First-principles data

* orthorhombic MgCd₅S₆ in C222: PET-OMAD-S (machine-learned potential) volume per atom 24.3 Å3/atom
* Fe7Ni2 in P-3m1, +3.6% biaxial strain in the (0001) plane: PBEsol+SOC theoretical band gap 0.00 eV
* Mn5Co6Si in Immm, +1.5% biaxial strain in the (001) plane: DFT (PBEsol) a-axis lattice constant 4.012 Å, lattice constant b 5.687 Å, c lattice constant 11.76 Å, D_calc 8.128 g/cm³, mean nearest-neighbor separation 2.412 Å, shortest Si–X distance (X in the first shell) 2.405 Å
* monoclinic Gd₂Ti₂O₇ in C2/m: rigid-ion Morse (force field) volume per atom 15.4 Å3/atom
* tetragonal YTiGe in P4/nmm: MACE-MPA-0 (machine-learned potential) incompressibility 83 GPa
* Zr2IrRu3 in R-3m, on the lattice of Zr2IrCo3: r2SCAN meta-GGA mean nearest-neighbor separation 2.596 Å, ⟨d⟩ from the Ru site to its 6 NNs 2.463 Å
* monoclinic Ag₂CO₃ in P2₁/m, under uniaxial strain of +1.5% in the [100] direction: DFT (PBEsol) theoretical band gap 0.46 eV [experiment: Ag2CO3 (P21/m): optical gap = 2.36 eV (from a Tauc plot for an indirect gap, at an unstated temperature, by diffuse reflectance, on a powder)]
* cubic UNi₄Sn in F4̄3m: MACE-MPA-0 (machine-learned potential) lowest Γ-point phonon frequency excluding acoustic modes (imaginary reported as negative) 57.74 cm⁻¹